{"formula": "ScZrNi2", "sg": "Fm-3m", "case": "neutral Sc-on-Ni antisite, 32-atom cell", "xc": "PBEsol", "average DOS within approximately ±0.4 eV of the Fermi level [states/eV per atom]": 0.995}
{"formula": "rhombohedral Sc2GeSe", "sg": "R-3m, no. 166", "case": "neutral germanium vacancy (VGe), cell size N_atoms = 28", "xc": "HSE06", "average DOS within approximately ±0.4 eV of the Fermi level [states/eV per atom]": 0.211}
{"formula": "Rh2O3(II)-type Fe2O3", "sg": "Pbcn", "case": "P substituting for O (site 1 of 2), 1 in 24", "xc": "PBEsol", "average DOS within approximately ±0.4 eV of the Fermi level [states/eV per atom]": 0.808, "spin polarization near EF [%]": -75.57, "net spin magnetisation per cell [μB]": 16.98, "highest spin magnetic moment among all atomic sites [μB]": 1.160}
{"formula": "L12 FePd3", "case": "sodium incorporated on the palladium sublattice (NaPd), 1 out of 24", "xc": "r²SCAN", "average DOS within approximately ±0.4 eV of the Fermi level [states/eV per atom]": 0.720, "spin polarization near EF [%]": -47.75, "net spin magnetisation per cell [μB]": 34.42, "highest spin magnetic moment among all atomic sites [μB]": 3.481}
{"formula": "orthorhombic Ag5Al7", "sg": "Cmmm, no. 65", "case": "tin incorporated on the aluminum sublattice (SnAl) (next to 7 Ag and 5 Al), dopant: Sn, 14.3%", "xc": "MS1", "average DOS within approximately ±0.4 eV of the Fermi level [states/eV per atom]": 0.277}
{"formula": "rhombohedral Ca2Rh3Al", "sg": "R-3m, no. 166", "case": "neutral aluminum-on-calcium antisite defect (AlCa), cell size N_atoms = 24", "xc": "HSE06", "average DOS within approximately ±0.4 eV of the Fermi level [states/eV per atom]": 0.408}
{"formula": "Heusler TiCo2Sn", "xc": "r²SCAN", "average DOS within approximately ±0.4 eV of the Fermi level [states/eV per atom]": 0.236, "spin polarization near EF [%]": 84.66, "highest spin magnetic moment among all atomic sites [μB]": 1.204, "experimental value": "ordered moment 1.03 μB (for Co, Moment per Co)"}
{"formula": "hexagonal AgIn", "sg": "P6/mmm, no. 191", "case": "neutral silver-on-indium antisite defect (AgIn) (site 1 of 2), cell size N_atoms = 36", "xc": "TM", "average DOS within approximately ±0.4 eV of the Fermi level [states/eV per atom]": 0.361}
{"formula": "LaMnNP", "sg": "P4/nmm", "case": "Y substituting for La, 1 in 8", "xc": "HISS", "remark": "doubtful: the cell isn't fully relaxed", "average DOS within approximately ±0.4 eV of the Fermi level [states/eV per atom]": 0.104, "spin polarization near EF [%]": -14.16, "net spin magnetisation per cell [μB]": 15.95, "highest spin magnetic moment among all atomic sites [μB]": 2.515}
{"formula": "orthorhombic La2Pt3SnSi4", "sg": "C222, no. 21", "case": "lead incorporated on the silicon sublattice (PbSi) (site 2 of 3), 1 out of 12", "xc": "r²SCAN", "average DOS within approximately ±0.4 eV of the Fermi level [states/eV per atom]": 0.315}
{"formula": "cubic V3Ir4Al8", "sg": "Pm-3m, no. 221", "xc": "r²SCAN", "average DOS within approximately ±0.4 eV of the Fermi level [states/eV per atom]": 0.519, "spin polarization near EF [%]": 45.48, "highest spin magnetic moment among all atomic sites [μB]": 2.180}
{"formula": "tetragonal Sc12TiAl3", "sg": "P4/mmm, no. 123", "case": "tantalum incorporated on the scandium sublattice (TaSc) (site 1 of 5), 1 out of 24", "xc": "HSE06", "average DOS within approximately ±0.4 eV of the Fermi level [states/eV per atom]": 0.984}
{"formula": "trigonal Ti8Al2C3N3", "sg": "P3m1, no. 156", "case": "niobium incorporated on the titanium sublattice (NbTi) (site 4 of 8), dopant: Nb, 12.5%", "xc": "HSE06", "average DOS within approximately ±0.4 eV of the Fermi level [states/eV per atom]": 0.272}
{"formula": "tetragonal YNbAsO", "sg": "P4/nmm, no. 129", "xc": "HSE06", "average DOS within approximately ±0.4 eV of the Fermi level [states/eV per atom]": 0.372}
{"formula": "rhombohedral In6Se7S", "sg": "R3m, no. 160", "case": "large pair separation", "xc": "HSE06+D3(BJ)", "average DOS within approximately ±0.4 eV of the Fermi level [states/eV per atom]": 0.150}
{"formula": "Nb3WSe8", "case": "neutral Nb vacancy (site 1 of 3) in a sheet, 36-atom cell", "xc": "HSE06", "average DOS within approximately ±0.4 eV of the Fermi level [states/eV per atom]": 0.354}
{"formula": "orthorhombic Sc5Pd4Si6", "sg": "Immm, no. 71", "case": "silver incorporated on the palladium sublattice (AgPd), dopant: Ag, 12.5%", "xc": "PBEsol", "remark": "doubtful: the average over energy may be far from the value at the Fermi level itself, and can even change the other way", "average DOS within approximately ±0.4 eV of the Fermi level [states/eV per atom]": 0.335}
{"formula": "triclinic Nb2Mo2S5Se3", "sg": "P1, no. 1", "case": "tellurium incorporated on the selenium sublattice (TeSe) (site 1 of 3), 1 out of 6", "xc": "HSE06+D3(BJ)", "remark": "doubtful: the cell isn't fully relaxed", "average DOS within approximately ±0.4 eV of the Fermi level [states/eV per atom]": 0.304}
{"formula": "trigonal ScHf3Zn8", "sg": "P3m1, no. 156", "case": "neutral scandium-on-hafnium antisite defect (ScHf) (next to 3 Hf, 1 Sc and 12 Zn), cell size N_atoms = 36", "xc": "HSE06", "average DOS within approximately ±0.4 eV of the Fermi level [states/eV per atom]": 0.642}
{"formula": "monoclinic Pt2Ni8Ga", "sg": "C2/m, no. 12", "xc": "HSEsol", "average DOS within approximately ±0.4 eV of the Fermi level [states/eV per atom]": 0.356, "spin polarization near EF [%]": -32.34, "highest spin magnetic moment among all atomic sites [μB]": 1.066}
{"formula": "trigonal TaSi2", "sg": "P3212, no. 153", "case": "copper incorporated on the tantalum sublattice (CuTa), 1 out of 9", "xc": "r2SCAN+rVV10", "average DOS within approximately ±0.4 eV of the Fermi level [states/eV per atom]": 0.270}
{"formula": "Pt2Cu5Zn", "sg": "Pbam", "case": "neutral Zn-on-Cu antisite (site 3 of 3), 32-atom cell", "xc": "PBEsol", "average DOS within approximately ±0.4 eV of the Fermi level [states/eV per atom]": 0.240}
{"formula": "Ti2TaSb", "sg": "P42/mmc", "case": "neutral Sb vacancy, 32-atom cell", "xc": "HSE06", "average DOS within approximately ±0.4 eV of the Fermi level [states/eV per atom]": 1.030}
{"formula": "PtCu3Al", "sg": "R3m", "case": "neutral Cu vacancy (next to 3 Al and 9 Cu), 35-atom cell", "xc": "PBEsol", "average DOS within approximately ±0.4 eV of the Fermi level [states/eV per atom]": 0.403}